Simulation summary

Crystal & Symmetry & Case & measured & Method & Remark & Largest single-site spin moment (m$_{max}$) [Bohr magnetons] \\
\hline
Ni$_3$Cl$_5$Br & Cm & ultrathin sheet, 2L & - & vdW-DF2 & - & 1.444 \\
MoCoSi (molybdenum cobalt silicide) & F$\bar{4}$3m & - & - & SCAN & - & 0.532 \\
MnAsO$_3$ (11$\bar{2}$0) & R3m & film 8.2 angstroms in thickness & - & PBEsol & - & 3.766 \\
Cr2ICl2Br3 & - & sheet & - & PBEsol & - & 2.823 \\
Zr$_3$GeO$_8$ & I$\bar{4}$2m & vanadium on the Zr site (8-fold site), site fraction 1/6 & - & BLYP & - & 1.002 \\
HFeSe$_2$ & Pnnm & - & - & vdW-DF-C09 & - & 0.956 \\
hexagonal Gd2O3 & P-3m1 & - & - & HSE06+D3(BJ) & - & 6.843 \\
FeAlF$_5$ (iron aluminum fluoride) & Immm & (100) surface plane, film 5.4 angstroms in thickness & - & PBE & - & 3.734 \\
alpha-Si$_3$N$_4$ & - & point defect $\mathrm{C_{N}}$ (site 4 of 4), site fraction 1/16 & - & PBE & - & 0.728 \\
MnFeCo & Fmm2 & - & - & PBEsol & - & 2.192 \\
NaReO$_4$ (sodium rhenium oxide) & I4$_1$/a & point defect $\mathrm{N_{O}}$, doped with 12.5% nitrogen & - & r²SCAN & doubtful & 0.524 \\
EuTe (europium telluride) & Fm$\bar{3}$m & (001) surface plane, film 6.4 angstroms in thickness & - & PBEsol & - & 6.639 \\
monoclinic Li$_2$MnO$_3$ & - & - & ordered moment 2.345 μB (for Mn, 6 K, neutron powder diffraction) & r²SCAN & - & 2.744 \\
Mg3CuCl8 & P2/m & - & - & LDA & - & 0.501 \\
Fe2CoO3 & I4/mmm & (001) surface, 6.3 Å film & - & PBEsol & - & 3.631 \\
Hf2Ti2VN5 & Imm2 & - & - & vdW-DF-cx & doubtful & 0.366 \\
Al$_6$As$_2$PSb$_3$ & P31m & neutral point defect $\mathrm{V_{As}}$, periodic cell with 36 atoms & - & HSE06 & - & 0.054 \\
Suzuki-type Li$_6$VCl$_8$ & - & - & - & PBE & - & 3.128 \\
LiSr$_2$CoN$_2$ (lithium strontium cobalt nitride) & P4$_2$/mnm & - & - & mBJ & - & 1.728 \\
KTlCr$_2$F$_6$ (potassium thallium chromium fluoride) & Fm$\bar{3}$m & - & - & RPBE & - & 3.772 \\
HfTiV$_2$O$_8$ (hafnium titanium vanadium oxide) & Cm & - & - & PBEsol & - & 0.652 \\
ordered Sn$_{1.5}$Ge$_{1.5}$N$_4$ & R$\bar{3}$m & neutral point defect $\mathrm{V_{Sn}}$, periodic cell with 28 atoms & - & PBEsol & - & 0.227 \\
Cr$_2$MnO$_4$ (chromium manganese oxide) & I4$_1$/amd & - & - & LAK & - & 4.378 \\
EuS (europium sulfide) & Fm$\bar{3}$m & - & - & PBEsol & - & 6.534 \\
Ni$_{20}$B$_6$Sn$_3$ & Fm$\bar{3}$m & neutral point defect $\mathrm{V_{Ni}}$ (14-fold site), periodic cell with 29 atoms & - & r²SCAN & - & 0.002 \\
CdCl2-type NiCl$_2$ & - & ultrathin sheet, 3L & - & LDA+U & - & 1.658 \\
Sr$_2$GaSbO$_6$ & P4/mbm & neutral point defect $\mathrm{V_{Sr}}$, periodic cell with 40 atoms & - & r²SCAN & - & 0.257 \\
BiTe (bismuth telluride) & P$\bar{3}$m1 & neutral point defect $\mathrm{V_{Bi}}$ (site 3 of 3), periodic cell with 36 atoms & - & PBE+D3(BJ) & - & 0.093 \\
VOBr & - & sheet & - & HSE06 & - & 1.517 \\
Bi$_2$O$_2$Se & I4/mmm & point defect $\mathrm{N_{O}}$, site fraction 1/10 & - & PBEsol+D3 & - & 0.198 \\
V2F3Br3 & - & sheet & - & r²SCAN+rVV10 & - & 1.645 \\
Li5NCl2 & R-3m & C substituting for N, 1 in 4 & - & PBEsol & - & 0.320 \\